Simulation summary

[SCAN] BN [F-43m]: cell volume per atom = 6 Å³ per atom [experiment: volume = 5.91 Å³/atom (diffraction)]
[PBE] hexagonal LaRu3B2 [P6/mmm], chlorine on the boron site, site fraction 1/12: near-Fermi-level density of states (DOS, window half-width ≈ 0.4 eV) = 0.682 states/eV per atom
[AM05] monoclinic BeGeP2 [Cm]: calculated bandgap energy = 0.0 eV
[PBE] orthorhombic Hf3P2 [Pnma], tungsten on the hafnium site (site 1 of 3), site fraction 1/24: near-Fermi-level density of states (DOS, window half-width ≈ 0.4 eV) = 0.455 states/eV per atom
[PBEsol] HfZr3C4 [Pm-3m]: near-Fermi-level density of states (DOS, window half-width ≈ 0.4 eV) = 0.153 states/eV per atom
[PET-OMat-S (machine-learned potential)] Ta2GaC MAX phase [P6_3/mmc]: cell volume per atom = 14 Å³ per atom
[PBE+D3] monoclinic Cd3HgSe3S [Pm]: calculated bandgap energy = 0.2 eV
[PBEsol] (110) monoclinic Rh3Te4 surface [C2/m], film 7.6 angstroms in thickness: work function = 4.7 eV
[PBE+D3(BJ)] monoclinic Mo3S4Se2 [Cm], sheet, 2 ML (remark: doubtful): conduction-band effective mass = 0.53 m₀
[PBEsol] (100) orthorhombic Ga2AsCl surface [Pmn2_1], film 8.0 angstroms in thickness: surface energy per unit area = 0.2 J/m²
[HSE06] titania(B): calculated largest energy gap near the Fermi level = 4.296 eV, calculated occupied-unoccupied gap = 4.296 eV [experiment: band gap = 3.0 eV (TiO2 (B), n-type)]
[PBEsol] orthorhombic Hf3Zr2Sn [Pmm2], sodium on the zirconium site (site 3 of 3), site fraction 1/8: lattice constant a = 3.164 angstrom, unit-cell edge length b = 15.21 angstrom, c lattice constant = 5.402 angstrom, average nearest-neighbor distance at the 12-coordinate dopant site = 3.143 angstrom, relative change in mean atomic volume = -0.032 %
[PBE+D3(BJ)] monoclinic ordered Hf0.5Zr0.5S2 [C2/m], sheet, 2 ML: calculated bandgap energy = 1.0 eV
[HSE06@PBE] (100) orthorhombic ordered Cd0.5Hg0.5S surface [Pmn2_1], film 8.3 angstroms in thickness: ionisation energy = 6.5 eV
[vdW-DF-cx] Ti2GaC MAX phase [P63/mmc], neutral Ga vacancy, 32-atom cell: near-Fermi-level density of states (DOS, window half-width ≈ 0.4 eV) = 0.468 states/eV per atom
[PBE] orthorhombic ordered Zr0.25Ti0.75O2 [C222], nitrogen on the oxygen site (site 2 of 3), site fraction 1/24: cell spin magnetic moment = 1 μ_B, maximum local spin moment = 0.543 μ_B